PET-OMAD-S (machine-learned potential) run on Zn2STe (space group R3m), +1.6% isotropic strain within the (0001) plane (remark: without LO-TO splitting) finished: highest zone-center phonon frequency = 292 cm⁻¹
DFT-LDA run on fluorite-type cobalt disilicide (space group Fm-3m), -0.5% isotropic strain within the (111) plane (remark: without LO-TO splitting) finished: highest zone-center phonon frequency = 360 cm⁻¹
MACE-MPA-0 (machine-learned potential) run on yttrium oxide chloride (space group P4/nmm), constrained to the CeOCl lattice (remark: without LO-TO splitting) finished: highest zone-center phonon frequency = 455 cm⁻¹
PET-OMAD-S (machine-learned potential) run on Na2ZrMoO6 (space group R3) (remark: without LO-TO splitting) finished: highest zone-center phonon frequency = 876 cm⁻¹
r2SCAN meta-GGA run on La5Pb3Br (space group P63/mcm) (remark: without LO-TO splitting) finished: highest zone-center phonon frequency = 161 cm⁻¹
MACE-MPA-0 (machine-learned potential) run on ScGaAlN3 (space group Imm2) (remark: without LO-TO splitting) finished: highest zone-center phonon frequency = 592 cm⁻¹
PET-MAD-S 1.6 (machine-learned potential) run on Na2Li2AsBr (space group R3m) (remark: without LO-TO splitting) finished: highest zone-center phonon frequency = 425 cm⁻¹
revPBE run on rock-salt rubidium bromide (space group Fm-3m) (remark: without LO-TO splitting) finished: highest zone-center phonon frequency = 63 cm⁻¹ [lab value: RbBr (Fm-3m): highest zone-centre phonon = 88 cm⁻¹ (film, far-infrared transmission)]
MACE-MPA-0 (machine-learned potential) run on VCo2AlO6 (space group R3) (remark: without LO-TO splitting) finished: highest zone-center phonon frequency = 624 cm⁻¹
SevenNet-0 (machine-learned potential) run on Ta3Hf2CrSb2 (space group Pm) (remark: without LO-TO splitting) finished: highest zone-center phonon frequency = 211 cm⁻¹
DFT-LDA run on InGaS2, 2D sheet, +2% equibiaxial in-plane strain (remark: without LO-TO splitting) finished: highest zone-center phonon frequency = 321 cm⁻¹
r2SCAN meta-GGA run on RuPt (space group R-3m) (remark: without LO-TO splitting) finished: highest zone-center phonon frequency = 210 cm⁻¹
DFT (PBEsol) run on Na3OCl (space group Pm-3m), +1% biaxial strain in the (111) plane (remark: without LO-TO splitting) finished: highest zone-center phonon frequency = 400 cm⁻¹
RPBE run on In2PAs (space group P3m1) (remark: without LO-TO splitting) finished: highest zone-center phonon frequency = 303 cm⁻¹
EAM (force field) run on PtNiAl (space group P3m1) (remark: doubtful: it relaxed to a cell whose proportions differ from the given one's by over 8%; without LO-TO splitting) finished: highest zone-center phonon frequency = 284 cm⁻¹
MACE-MPA-0 (machine-learned potential) run on In3AsSb2 (space group Imm2), +1.5% uniaxial strain along [100] (remark: without LO-TO splitting) finished: highest zone-center phonon frequency = 197 cm⁻¹
DFT (PBE) run on TiTaRu2 (space group Fm-3m), pressure: 12 GPa (remark: without LO-TO splitting) finished: highest zone-center phonon frequency = 233 cm⁻¹
PET-OMat-S (machine-learned potential) run on SrPt2BiP (space group I4mm) (remark: without LO-TO splitting) finished: highest zone-center phonon frequency = 224 cm⁻¹
r2SCAN meta-GGA run on orthorhombic tridymite (silicon dioxide) (space group C2221), [100] axis strained uniaxially by +1.6% (remark: without LO-TO splitting) finished: highest zone-center phonon frequency = 1261 cm⁻¹ [lab value: unstrained SiO2 (P42/mnm): highest zone-centre phonon = 966.2 cm⁻¹ (Raman)]
MACE-MPA-0+D3(BJ) (machine-learned potential) run on beta-InSe (space group P63/mmc) (remark: without LO-TO splitting) finished: highest zone-center phonon frequency = 222 cm⁻¹ [lab value: highest zone-centre phonon = 226.7 cm⁻¹ (single crystal, Raman)]
CHGNet 0.3.0 (machine-learned potential) run on Pt2Si (space group I4/mmm), +0.5% uniaxial strain along [001] (remark: without LO-TO splitting) finished: highest zone-center phonon frequency = 213 cm⁻¹
r2SCAN meta-GGA run on HfSnO4 (space group Cm) (remark: without LO-TO splitting) finished: highest zone-center phonon frequency = 872 cm⁻¹
MACE-MPA-0 (machine-learned potential) run on LuCo2GeSi (space group I4mm) (remark: without LO-TO splitting) finished: highest zone-center phonon frequency = 357 cm⁻¹
MACE-MPA-0 (machine-learned potential) run on HgSe2 (space group Pa-3), on the lattice of HgS2 (remark: without LO-TO splitting) finished: highest zone-center phonon frequency = 258 cm⁻¹